Simulation summary

HSE06, on the structure from r²SCAN+U, of the electrons alone, at long wavelengths predicts that Fe1 Mo2 O8 Tl1 [No. 62] has a birefringence of 0.057 and a refractive index of 1.982.

phonons alone in PBEsol, with the spins held in order, at 300 K gives ordered FeGa0.25Al0.75 [No. 47] a phonon-limited mean free path of electrons at 300 K of 4.78 nm and a phonon-limited resistivity at 300 K of 45.38 μΩ cm.

r²SCAN gives Ag1 Ba2 O6 Te1(101) [No. 87] a surface energy of 0.9 J/m².

HSEsol predicts that Bi2 Mg1 O6 Sn1 [No. 146] (remark: without LO-TO splitting) has a highest zone-center phonon of 683 cm⁻¹.

In the lab, BaBrF (P4/nmm) shows an optical gap of 7.6 eV (excitation spectrum threshold). HSE gives matlockite-type barium fluoride bromide a calculated band gap of 6.1 eV.

PBEsol, harmonic predicts that orthorhombic platinum silicide has a lowest optical phonon at Γ (negative if imaginary) by PBEsol of -6 cm⁻¹, a highest phonon at Γ without the LO shift by PBEsol of 409 cm⁻¹, a lowest phonon among the waves that double the cell (negative if imaginary) by PBEsol of 35 cm⁻¹, a most imaginary phonon (negative, or 0 if there is none) by PBEsol of -6 cm⁻¹ and a top of the phonon spectrum by PBEsol of 416 cm⁻¹.

optB86b-vdW predicts that Ir1 La4 [No. 141] has a density of 7.43 g/cm³, an energy above competing phases of 47 meV/atom and a states at Fermi level of 1.29 per eV per atom.

r²SCAN+rVV10 gives Li3LaAs2 [P-3m1] a formation energy of -1.2 eV per atom.

Experimentally, TiPd3 (P63/mmc) has a formation enthalpy of -260 kJ/mol (powder, direct synthesis calorimetry). r²SCAN gives L12 TiPd3 a formation energy of -0.6 eV per atom.

r²SCAN+rVV10 predicts that vanadium disulfide [No. 187] has a formation energy of -1.1 eV per atom.

r²SCAN gives Co1 Mn2 [No. 139] a shear modulus of 94 GPa and a Young's modulus of 225 GPa.

r²SCAN gives LiSc2Mg8 [I4/mmm] (remark: the magnetic order is undecided) a largest atomic moment of 0.42 μB, a magnetisation of 0.07 T, a size of the spin polarisation at Fermi level of 16 % and a lead of parallel spins over the best other order of 0.0 meV per magnetic atom.